Calculated properties

Calculations on a missing O atom in monoclinic O2Zr in P21/c (most stable geometry for each charge state) with HSE06 hybrid DFT (remark: the supercell may bias an open shell's anisotropy; not checked against measurements) yield a lowest eigenvalue of the elastic dipole tensor in charge state +1, with the Fermi level at the VBM (positive for lattice expansion) of -3.9 eV, an elastic dipole P_mid (intermediate eigenvalue, positive for outward expansion of the crystal), charge +1, E_F = VBM of -1.0 eV and a largest elastic dipole eigenvalue at charge +1, Fermi energy at the valence-band maximum (positive if the lattice expands) of 0.7 eV.
With rev-vdW-DF2, we obtain for Nb on Pd(111) in pseudomorphic registry (remark: the same calculation in r2SCAN+rVV10 missed its lab check on wetting; the program warned about an electronic state) a binding energy per atom of the first monolayer relative to free atoms (positive = bound) of 7.17 eV.
Calculations on the gas-phase fragmentation reaction [Rh(CO)(NO)]⁺ → [CO]⁺ + Rh(NO) with ωB97M-V//ωB97X-D3(BJ) (remark: not checked against measurements; unsure, as CCSD(T) disagrees; the double hybrid and the other functionals disagree) yield a fragmentation energy at 0 K of 7.77 eV.
Calculations on a pair made of a C substitutional on O and a Sn substitutional on Si in alpha-quartz O2Si in P3221 (charge +1, spin 1/2, about C1 symmetry, nucleus: Si with 4 O at 1.60 to 1.68 Å, 2.87 Å from the atom with the most spin) with PBEsol on HSE06 geometries (remark: this charge is never the stable one) yield a net unpaired spin inside the atomic Voronoi polyhedron of 0.013 electrons.
Calculations on interstitial N in monoclinic HfO2 in P21/c (charge -1, at a 3-fold site of O, C1 symmetry, local vibrational mode: the only one, mainly a stretch of O-N) with HSE06 at r2SCAN's lattice (remark: its lab check passed, but had no case like this; the structure may be metastable in r2SCAN) yield a harm. freq. of 942 1/cm.
With HSE06 on r2SCAN geometries, we obtain for an O atom (bonded to 2 In, 1 Ga and 1 Zn at 1.87 to 2.52 Å) in non-crystalline InGaZnO4 formed by cooling at 3 kelvin per picosecond (undefected host, quenched structure no. 4) (remark: such values missed their lab check; a learned potential made the glass) a ¹⁷O NMR quadrupolar coupling parameter C_Q of -2.67 MHz.
As measured, Co2Zn11 (I-43m) has a volume of 13.86 Å³/atom (296 K, diffraction). With rev-vdW-DF2, we obtain for gamma-Co2Zn11 an average volume per atom of 14 Å^3/atom.
Calculations on the gas-phase reaction Rh(allyl)3 + NH3 → Rh(allyl)2(NH2) + propene with transition-state theory on CCSD(T)//PBE0-D3(BJ) (remark: not checked against measurements; the barrier from the reactants' complex may be much higher) yield a log10 k_eff (s⁻¹) per molecule at 100 Pa co-reactant pressure and 200 °C of -14.0, a log10 k_eff (s⁻¹) per molecule at 100 Pa co-reactant pressure and 300 °C of -11.1 and a log10 k_eff (s⁻¹) per molecule at 100 Pa co-reactant pressure and 400 °C of -9.0.
With rev-vdW-DF2//r2SCAN+rVV10, we obtain for HfCl4 adsorbed on a full inhibitor layer of diethyl disulfide (bound by Et2S2 → 2 C2H5S*; 2.5 per nm²) on clean Ru(0001) (simulation cell cross-section 1.57 nm²) (remark: not checked against measurements; it binds more strongly between the inhibitors; the inhibitors move aside, over an unknown barrier) an energy of molecular adsorption, with negative values meaning bound of -0.43 eV.
With ωB97X-D3(BJ), we obtain for gaseous PCl2(NHtBu)⁺ (doublet, cation of: (tert-butylamino)dichlorophosphine) (remark: the ion is at best metastable) a zero-point energy of 3.911 eV.
With r2SCAN-D4//ωB97X-D3(BJ), we obtain for the GaBr2 + F⁺ + 2e⁻ channel in the electron ionization of gas-phase GaFBr2 (remark: not checked against measurements) a thermochemical reaction threshold ΔE(0 K) of 22.57 eV.
Calculations on the gas-phase dissociative ionization e⁻ + Sb(vinyl)2 → Sb(vinyl) + C2H3⁺ + 2 e⁻ with CCSD(T)//ωB97X-D3(BJ) (remark: not checked against measurements) yield a thermochemical reaction threshold ΔE(0 K) of 11.28 eV.
Calculations on an In atom (with a share of the trapped electrons; neighbours O at 2.12, 2.16 and 2.32 Å; nearest metal In at 2.82 Å; 2.87 Å from the defect) at interstitial H (charge -1; as a hydroxyl; nearest metals In at 2.4 Å, In at 2.6 Å, In at 2.6 Å, In at 2.9 Å and In at 3.0 Å) in a-InZnO (In:Zn = 5:1) with HSE06 ΔSCF on r2SCAN geometries (remark: not checked against measurements; a learned potential made the glass; it may ionize in a larger cell; metals trap two of the electrons, and in HSE06 such forms are almost never as stable as charge +1; includes a lasting rearrangement of the glass; without the cell's charged background, about 0.2 eV higher per unit of positive charge) yield a ΔBE(In 3d) relative to the In mean in the defect-free film of -0.17 eV.
With r2SCAN+rVV10//rev-vdW-DF2, we obtain for the reaction TiCl2* + H* → TiCl* + HCl* on Si/Ti-terminated C54-TiSi2(131) (axes a < b < c) (remark: the same calculation in rev-vdW-DF2 missed its lab check; freeing the products takes more than this barrier; the saddle is mainly another motion than the bond's breaking; a reactant or product has no intact minimum) an E_a relative to separately adsorbed reactants of 3.02 eV.
Calculations on a Si atom (bonded to 5 O at 1.65 to 1.83 Å; 1.8 Å from the defect's centre; 4.7 Å into the amorphous SiO2 from the interface) at an O dangling bond (backed by one Si) (charge -1; 5.8 Å into the amorphous SiO2 from the interface) in a stack of SiO2/Si(110) stack with r2SCAN ΔSCF on HSE06 geometries (remark: atoms' shifts narrowly missed their lab check; one small model of the interface; atoms move off their sites; the frozen core made Si's shifts 12% too large in test molecules; includes this model's interface dipole) yield a Si 2p core-level shift relative to the mean binding energy inside defect-free Si of 3.00 eV.
With r2SCAN meta-GGA, we obtain for polar orthorhombic ZrO2 (space group Pca2_1) with 6.25% of the cations replaced by Y and 6.25% by Nb (zero pressure, single Zr28Y2Nb2O64 SQS realization, lowest switching path found with all atoms free to move independently, 32 f.u.) (remark: not checked against measurements; its saddle is one of uniform reversal) a ΔE_sw (switching barrier) of 26.1 meV per formula unit.
Calculations on the etch step *MoI + *I → MoI2(g) (the Mo is an adatom, and takes I from the terrace) on Mo(110) with 3.6 I/nm² on the terrace (1.12 nm^2 surface supercell) with RPBE//r2SCAN+rVV10 (remark: not checked against measurements; other bonds change too; the open-shell product is less sure) yield an overall energy barrier, desorption included (largest energy rise from any state to any later state) of 4.40 eV.
Calculations on LuMo6Se8 in R-3 (r2SCAN structure) with r2SCAN + SOC yield an average Fermi velocity of 1.59 ×10⁵ m/s.
With ωB97M(2)//PBE0-D3(BJ), we obtain for the gas-phase reaction Ti(OtBu)4 + HF → TiF(OtBu)3 + tBuOH (remark: not checked against measurements; the reactants first form a complex; the barrier from the reactants' complex may be much higher) an enthalpy of activation at 298 K (one step, relative to separated reactants) of -22.8 kJ mol⁻¹.
Calculations on an O atom (bonded to 3 Rh of the surface) of reacted H2O2 (split into O (on Rh) and H2O (on Rh)) on clean Rh(111) (surface concentration Γ = 1.01 nm⁻²) with RPBE ΔSCF on r2SCAN+rVV10 geometries (remark: other products may be lower) yield an O 1s core-electron binding energy (CEBE) from E_F on a scale anchored to one measured line of 530.16 eV.
Calculations on interstitial Ru in GaN (N↑ − N↓ equivalent to 1 μB at q = +1 and 0 μB at q = 0, higher-lying local minimum at q = +1) with r2SCAN + one-dimensional multiphonon theory with HSE06 coupling (remark: one charge is never the lowest (negative U); the spin is unsure; other routes probably dominate; such values missed their lab check badly, and real capture can be far faster) yield a direct nonradiative multiphonon electron capture cross section at T = 300 K, initial charge state +1 of 7.9e-15 cm² and a σ_p (direct multiphonon, 300 K, q = 0) of 6.1e-23 cm².
With r2SCAN+rVV10, we obtain for the reaction N-MoCl4* + NH3 → N-MoCl3(NH2)* + HCl (co-reactant's ligand exchange; following N-H* + MoCl5 → N-MoCl4* + HCl; the grafted Mo is bonded to one N of the surface; one surface proton has also moved) on β-Si3N4 (0001) surface with NH2 and NH densities of 6.0 and 6.0 nm⁻², respectively (periodic surface cell, 1.50 nm²) a ΔZPE‡ (transition state minus adsorbed state) of -0.16 eV, a ZPE contribution to the saddle-point energy relative to the separated reactants of -0.04 eV and a zero-point energy correction to the adsorption energy before reaction of 0.12 eV.
With PBE0-D3(BJ)//ωB97X-D3(BJ), we obtain for the gas-phase reaction CH3C(O)OH + SiH(NH2)3 → H2 + Si(NH2)3(OC(O)(CH3)) (second reactant: a molecular model of a hydride on nitride; surface modeled: silicon nitride) (remark: not checked against measurements) an enthalpy of reaction at 298 K of -101.3 kJ mol⁻¹.
Calculations on the reaction AcOH → OAc* + H* (by O-H scission; AcOH = acetic acid) on clean W(110) (simulation cell cross-section 1.13 nm²) with optB88-vdW//r2SCAN+rVV10 (remark: not checked against measurements) yield an energy of the adsorbed products relative to the separated reactants of -2.76 eV.
Calculations on β-ZrSi in Cmcm (r2SCAN structure, axes c < a < b) with LAK + Boltzmann transport with a constant relaxation time (remark: the same calculation in r2SCAN missed its lab check on Hall coefficients for a constant mean free path; a component's sign depends on the scattering that is assumed) yield an ordinary low-field Hall coefficient R_H for B ∥ a at 295 K (negative for electrons) of -10.5 ×10⁻¹⁰ m³/C, an ordinary R_H at 295 K (H ∥ b, low-field limit, negative if electron-like) of -1.97 ×10⁻¹⁰ m³/C, a low-field ordinary R_H (295 K, H ∥ c) of -21.3 ×10⁻¹⁰ m³/C and a 295 K ordinary Hall coeff. (low field, avg. over directions, − for electrons, + for holes) of -11.2 ×10⁻¹⁰ m³/C.
Calculations on an O atom (bonded to 2 Ga and 2 Zn; 2.98 Å from the defect) at interstitial H (charge +1; as a hydroxyl; nearest metals Ga at 2.4 Å, Zn at 2.5 Å, Ga at 2.7 Å, Ga at 2.8 Å and Zn at 2.8 Å) in amorphous Ga-Zn oxide (Ga:Zn = 2:1) with r2SCAN meta-GGA (remark: not checked against measurements; a learned potential made the glass; without the cell's charged background, about 0.2 eV higher per unit of positive charge; with the core hole its sign may differ) yield an initial-state O 1s binding energy relative to the average for oxygen in the defect-free film of 0.53 eV and an O 1s binding energy shift in the initial-state approximation, relative to the same atom without the defect of 0.20 eV.
With r2SCAN+rVV10, we obtain for orthorhombic Pca2_1 HfO2 with Gd and Sc on 6.25% and 6.25% of the cation sites and compensating V_O on 3.12% of the O sites (zero pressure, one Hf28Gd2Sc2O62 SQS) (remark: not checked against measurements) a mean high-frequency relative permittivity of 4.65.
With r2SCAN-D4/SMD//B3LYP-D4, we obtain for Ge–H bond cleavage by F⁻ in the germanium cluster model GeH(GeH3)F–H in aqueous solution (extra explicit waters: 3, etchant: 1 M, mechanism: associative) (remark: this method missed its lab check) a complexation free energy at 25 °C (reactant complex minus separated reactants) of 33.6 kJ mol⁻¹, a free energy of the adduct intermediate relative to the isolated reactants at 25 °C of 16.3 kJ mol⁻¹, a Gibbs free energy ΔG at 25 °C of the second transition state, in which the Ge–H bond breaks and hydrogen is transferred, referenced to infinitely separated reactants of 139.7 kJ mol⁻¹ and a relative Gibbs energy of the post-reaction complex (25 °C, separated reactants as zero) of -8.7 kJ mol⁻¹.
With r2SCAN+rVV10//rev-vdW-DF2, we obtain for the reaction IrCl2* → IrCl* + Cl* on Ir(111) (remark: the same calculation in rev-vdW-DF2 missed its lab check; a bond is so stretched that an adsorbate may be little more than its pieces) an activation energy from the adsorbed reactant of 0.27 eV.
Calculations on C segregant at the N-terminated Rh(111)/WC-type TaN(0001) coincidence interface (1 solute per 1.00 nm², 16:13 surface unit cell match, twist angle 13.9°, TaN strain 1.5% and 1.5%) with r2SCAN meta-GGA (remark: not checked against measurements; an idealized interface, with no sites tried inside the TaN; the host has moments that may be an artifact; the fracture surfaces are metastable) yield a fracture-surface segregation energy of an interstitial solute relative to bulk Rh, solute on the TaN side (negative if bound) of 0.26 eV.
With r2SCAN+rVV10, we obtain for a free-standing Hf0.5Zr0.5O2 slab (parent phase: monoclinic P21/c, orientation: (111), cation layers: 5) (alternating planes of hafnium and zirconium, subjected to a biaxial strain of -1.5%, pristine surfaces) (remark: not checked against measurements) a ⟨M–O⟩ bond length of 2-coordinated O at the lower-vacuum-level termination of 1.99 Å, a mean Bader (AIM) charge per O atom bonded to 2 cations at the face whose vacuum level lies lower of -1.26 e, a ⟨M–O⟩ bond length of 3-coordinated O at the lower-vacuum-level termination of 2.13 Å, a mean Bader (AIM) charge per O atom bonded to 3 cations at the face whose vacuum level lies lower of -1.33 e, a ⟨M–O⟩ bond length of 4-coordinated O at the lower-vacuum-level termination of 2.19 Å and a mean Bader (AIM) charge per O atom bonded to 4 cations at the face whose vacuum level lies lower of -1.35 e.
With optB88-vdW//rev-vdW-DF2, we obtain for the reaction 3 RhF6(g) + 17 SiH3Cl(g) → Rh3Si4(s) + 9/2 SiF4(g) + 17/2 SiCl2(g) + 51/2 H2(g) (remark: this method missed its lab check, putting depositions too far uphill) a ΔE_rxn (electronic) of -38.72 eV, a Gibbs reaction energy at 200 °C, all gases at 1 bar each of -49.92 eV, a Gibbs reaction energy at 300 °C, all gases at 1 bar each of -52.01 eV and a Gibbs reaction energy at 400 °C, all gases at 1 bar each of -54.13 eV.